Simulation summary

MoHf2Ge2 (P4/mbm, no. 127)
functional: r²SCAN
shear modulus: 95 GPa
Young's modulus: 241 GPa

FeSi-type ZrSb
functional: r2SCAN+rVV10
shear modulus: 64 GPa
Young's modulus: 161 GPa

AlB2-type TaB2 (P6/mmm, no. 191)
functional: r²SCAN
shear modulus: 205 GPa
Young's modulus: 507 GPa
experiment: shear modulus = 228 GPa (powder), Young's modulus = 550 GPa

RuMnAs (P-62m, no. 189)
functional: r²SCAN
shear modulus: 74 GPa
Young's modulus: 195 GPa

SnK2As2S6 (P-3, no. 147)
functional: r2SCAN+rVV10
shear modulus: 19 GPa
Young's modulus: 48 GPa

In2Mg2Se4S (P-3m1, no. 164)
functional: r²SCAN
shear modulus: 14 GPa
Young's modulus: 36 GPa

B1 YS
functional: r2SCAN+rVV10
shear modulus: 50 GPa
Young's modulus: 129 GPa
experiment: shear modulus = 48.88 GPa (NaCl type, polycrystal), Young's modulus = 125.5 GPa (single crystal, isotropic average of ultrasonic single-crystal elastic constants)

GaCu3Na4O8 (C2/m, no. 12)
functional: r2SCAN+U
shear modulus: 54 GPa
Young's modulus: 134 GPa

U2Y3O10 (C2/m, no. 12)
functional: r²SCAN
shear modulus: 77 GPa
Young's modulus: 205 GPa

TlHf3C (Pm-3m, no. 221)
functional: r2SCAN+rVV10
shear modulus: 79.8 GPa
Young's modulus: 205 GPa

MgTi2O2(PO4)2 (P21/c)
functional: r2SCAN+U
shear modulus: 63 GPa
Young's modulus: 159 GPa

HgSbP (P3m1, no. 156)
functional: r2SCAN+rVV10
shear modulus: 16 GPa
Young's modulus: 43 GPa

MnMoV6 (R-3m, no. 166)
functional: r²SCAN
shear modulus: 74 GPa
Young's modulus: 192 GPa

InCu4Mn (P6_3mc, no. 186)
functional: r²SCAN
shear modulus: 47 GPa
Young's modulus: 126 GPa

ThCr2Si2-type Ir2YSi2
functional: r²SCAN
shear modulus: 115 GPa
Young's modulus: 287 GPa

AlLa3Si2 (Pnma, no. 62)
functional: r2SCAN+rVV10
shear modulus: 35 GPa
Young's modulus: 87 GPa

Zn2TeO5 (P2_1, no. 4)
functional: r²SCAN
shear modulus: 55 GPa
Young's modulus: 141 GPa

La3PbN (Pm-3m)
functional: r2SCAN+rVV10
shear modulus: 44 GPa
Young's modulus: 111 GPa

W7FeLi11O28 (Cm, no. 8)
functional: r2SCAN+U
shear modulus: 30 GPa
Young's modulus: 79 GPa

MoLuO4 (C2/c, no. 15)
functional: r²SCAN
shear modulus: 77 GPa
Young's modulus: 202 GPa

Pd3Mo (Pmmn, no. 59)
functional: r²SCAN
shear modulus: 82 GPa
Young's modulus: 220 GPa

Lu5Se4 (R-3m, no. 166)
functional: r²SCAN
shear modulus: 38 GPa
Young's modulus: 99 GPa

Al2Cu4Li3 (P-3m1, no. 164)
functional: r²SCAN
shear modulus: 42 GPa
Young's modulus: 107 GPa

Sn2Cd2Sb3P (C2, no. 5)
functional: r2SCAN+rVV10
shear modulus: 22 GPa
Young's modulus: 58 GPa